triclinic Mg₈Hg₃OsS₁₂ (space group P1) by r2SCAN (remark: the magnetic order is undecided) => maximum atomic magnetic moment μ_max 0.98 μ_B, volume magnetization μ0M 0.04 T, magnetic energy difference ΔE = E_other − EFM (lowest-energy other order) 0.0 meV per magnetic atom
triclinic Fe₂GeO₅ (space group P1̄) by r²SCANh => maximum atomic magnetic moment μ_max 4.00 μ_B, volume magnetization μ0M 0.00 T, magnetic energy difference ΔE = E_other − EFM (lowest-energy other order) -45 meV per magnetic atom
VOs (space group Pm-3m) by r2SCAN => maximum atomic magnetic moment μ_max 0.82 μ_B, volume magnetization μ0M 0.31 T, spin polarization ratio at the Fermi energy (absolute value) 65 %, magnetic energy difference ΔE = E_other − EFM (lowest-energy other order) 41 meV per magnetic atom
Ca35AuN12Te18 (space group P1) by r²SCAN+rVV10 (remark: the magnetic order is undecided) => maximum atomic magnetic moment μ_max 0.55 μ_B, volume magnetization μ0M 0.01 T, magnetic energy difference ΔE = E_other − EFM (lowest-energy other order) -1 meV per magnetic atom
tetragonal NiMn₂N₂ (space group I4/mmm) by r2SCAN => maximum atomic magnetic moment μ_max 3.21 μ_B, volume magnetization μ0M 0.03 T, spin polarization ratio at the Fermi energy (absolute value) 0.00 %, magnetic energy difference ΔE = E_other − EFM (lowest-energy other order) -153 meV per magnetic atom
triclinic Sr₁₆V₁₂O₃₉ (space group P1) by r²SCAN+U (remark: the magnetic order is undecided) => maximum atomic magnetic moment μ_max 1.31 μ_B, volume magnetization μ0M 0.03 T, magnetic energy difference ΔE = E_other − EFM (lowest-energy other order) -8 meV per magnetic atom
orthorhombic Na₂MnCr₂O₆ (space group Cmcm) by r²SCAN+U (remark: the magnetic order is undecided) => maximum atomic magnetic moment μ_max 2.68 μ_B, volume magnetization μ0M 0.00 T, magnetic energy difference ΔE = E_other − EFM (lowest-energy other order) -16 meV per magnetic atom
hexagonal Ce₂Co₁₂Ge₇ (space group P6̄) by r2SCAN (remark: the magnetic order is undecided) => maximum atomic magnetic moment μ_max 1.45 μ_B, volume magnetization μ0M 0.39 T, spin polarization ratio at the Fermi energy (absolute value) 31 %
cubic BiNiSe (space group P2₁3) by r²SCAN+rVV10 (remark: the magnetic order is undecided) => maximum atomic magnetic moment μ_max 0.12 μ_B, volume magnetization μ0M 0.02 T, spin polarization ratio at the Fermi energy (absolute value) 31 %, magnetic energy difference ΔE = E_other − EFM (lowest-energy other order) 0.0 meV per magnetic atom
tetragonal Ti₄NiSi (space group P4/mcc) by r2SCAN => maximum atomic magnetic moment μ_max 0.46 μ_B, volume magnetization μ0M 0.00 T, spin polarization ratio at the Fermi energy (absolute value) 0.00 %, magnetic energy difference ΔE = E_other − EFM (lowest-energy other order) -9 meV per magnetic atom
Mn5Si3 (space group P63/mcm) by PBEsol (remark: the magnetic order is undecided) => maximum atomic magnetic moment μ_max 1.79 μ_B, volume magnetization μ0M 0.00 T, spin polarization ratio at the Fermi energy (absolute value) 0.00 %, magnetic energy difference ΔE = E_other − EFM (lowest-energy other order) -12 meV per magnetic atom [experimental value: ordered moment 2.3 μB (for Mn, the largest of the sites' moments)]
monoclinic Ba₃Fe₁₀SnO₂₀ (space group C2/m) by r2SCAN => maximum atomic magnetic moment μ_max 3.84 μ_B, volume magnetization μ0M 0.00 T, magnetic energy difference ΔE = E_other − EFM (lowest-energy other order) -389 meV per magnetic atom
rhombohedral Ti₄CrC₅ (space group R3̄m) by revTPSS => maximum atomic magnetic moment μ_max 1.14 μ_B, volume magnetization μ0M 0.00 T, spin polarization ratio at the Fermi energy (absolute value) 0.00 %, magnetic energy difference ΔE = E_other − EFM (lowest-energy other order) -30 meV per magnetic atom
Ga24OsB7N32 (space group P1) by r2SCAN (remark: the magnetic order is undecided) => maximum atomic magnetic moment μ_max 0.43 μ_B, volume magnetization μ0M 0.02 T, magnetic energy difference ΔE = E_other − EFM (lowest-energy other order) 0.0 meV per magnetic atom
MnPdGe (space group P-62m) by r2SCAN => maximum atomic magnetic moment μ_max 3.90 μ_B, volume magnetization μ0M 0.92 T, spin polarization ratio at the Fermi energy (absolute value) 1 %, magnetic energy difference ΔE = E_other − EFM (lowest-energy other order) 9 meV per magnetic atom [experimental value: net moment 1.17 μB/atom (at 6 K)]
tetragonal Fe₂Co₃ (space group I4/mmm) by OFR2 => maximum atomic magnetic moment μ_max 2.81 μ_B, volume magnetization μ0M 2.26 T, spin polarization ratio at the Fermi energy (absolute value) 39 %, magnetic energy difference ΔE = E_other − EFM (lowest-energy other order) 92 meV per magnetic atom